Calculated properties

According to linear response in r2SCAN, RhNb₁₂Ge₃ (Fm3̄) (spin-orbit: if heavy) has an EPC constant λ of 0.98.
At the linear response in r2SCAN level, BeAl4B7 (P-6m2) (spin-orbit: if heavy) shows an EPC constant λ of 0.37.
At the linear response in r2SCAN level, Sc3TcC4 (Immm) shows an EPC constant λ of 0.37.
According to linear response in PBEsol, TcNbN (P4/nmm) has an EPC constant λ of 0.58.
At the linear response in r2SCAN level, V2BeSi3 (C2221) (spin-orbit: if heavy) shows an EPC constant λ of 0.33.
At the linear response in r2SCAN level, Cu4AgBe3 (P4/mmm) (spin-orbit: if heavy) shows an EPC constant λ of 0.31.
According to linear response in r2SCAN, Zr3NiRuRhIn3 (P-6) has an EPC constant λ of 0.86.
According to linear response in PBEsol, Mo₂ZrSc₂C₅ (R3m) has an EPC constant λ of 1.42.
At the linear response in r2SCAN level, Sc₈O₅N (Pmmm) (spin-orbit: if heavy) shows an EPC constant λ of 0.44.
Experiment gives NbB2 (P6/mmm) an electron–phonon coupling constant of 0.36 (polycrystal, by McMillan's formula, McMillan formula from calorimetric Tc and Debye temperature). At the linear response in r2SCAN level, niobium diboride (NbB₂) (I4₁/amd) (spin-orbit: if heavy) shows an EPC constant λ of 0.69.
At the linear response in r2SCAN level, TaBS (P3̄m1) shows an EPC constant λ of 0.31.
According to linear response in PBEsol, BeMn₃Si₄ (P4/mmm) has an EPC constant λ of 0.34.